Simulation summary

With GGA-PBEsol, we obtain for CdZnTe2 in P3m1 (-1.5% biaxial strain in the (0001) plane) a V/N of 30 Å^3/atom. Calculations on Nb2LiRbO6 in R3 (constrained to the KLiNb2O6 lattice) with HSE06@PBE yield a computed band gap of 6.0 eV. With GFN1-xTB (tight binding), we obtain for In5P2As2Sb in Imm2 (+3% biaxial strain in the (001) plane) a V/N of 29 Å^3/atom. Calculations on Sn2GePb in R3m with GGA-PBE yield an enthalpy of formation of 0.1 eV atom⁻¹. Calculations on ordered AlSe0.75S0.25 in P3m1 ((0001) plane strained biaxially by -3%) with r²SCAN yield a directionally averaged hole effective mass (harmonic mean) of 0.505 m_e. With HSE, we obtain for SnHgS2 in P-6m2 a computed band gap of 0.8 eV. With HSE06@PBE, we obtain for ZrSe2 (zirconium diselenide) in I-42d a computed E_g^dir of 3.030 eV. In experiments on ZrSe2 (P-3m1), the smallest direct gap is 1.61 eV. With DFT-LDA, we obtain for MoTiS2Se2 in P3m1 ([11-20] axis strained uniaxially by +1%) (remark: doubtful: the average over energy may be far from the value at the Fermi level itself, and can even change the other way) an electronic density of states near the Fermi level (within about 0.4 eV) of 0.297 states/eV per atom. With PET-MAD-S 1.6 (machine-learned potential), we obtain for W2NbGe6 in C222 a Hill-averaged shear modulus G_H of 115.9 GPa and a polycrystalline Young's modulus (Hill) of 279.9 GPa. Calculations on Ni4PdPtCo2 in Pmmm with EAM (force field) yield a min. optical phonon freq. at Γ (imag. as negative) of 101.1 1/cm. With GGA-PBEsol, we obtain for CuNaSe in P4/nmm ([110] axis strained uniaxially by +2%) a V/N of 19 Å^3/atom. In experiments on unstrained CuNaSe (P4/nmm), the volume is 19.11 Å³/atom (diffraction). Calculations on Ga5YN6 in Cm with vdW-DF-C09 yield an average electron effective mass of 0.17 m_e. Calculations on diamond-cubic germanium in Fd-3m with GGA-PBE yield a H_V (empirical estimate) of 6.520 GPa, a longitudinal sound speed in the polycrystalline material of 4.834 km/s, a transverse sound velocity v_t of the polycrystalline aggregate of 2.941 km/s and a Debye temperature (elastic) of 334.6 K. Measurements on it find a Knoop hardness of 7.65 GPa, a longitudinal speed of sound of 5.5 km/s (single crystal), a transverse speed of sound of 3.26 km/s and a Debye temperature of 370 K (diamond). With GGA-PBE, we obtain for ordered Cd0.5Zn0.5S in I-42d a ρ_calc of 4.380 g/cm^3, an average nearest-neighbour interatomic distance of 2.415 Å, a lattice constant a of 5.710 Å, a c of 11.25 Å and a mean bond length between the S site and its 4 nearest neighbours of 2.464 Å. Calculations on InAuO in P4/mmm with GGA-PBEsol yield a min. optical phonon freq. at Γ (imag. as negative) of -49.47 1/cm. With HSE06@PBE, we obtain for GeSiO4 in Fmmm (at 16 GPa) a computed band gap of 6.6 eV.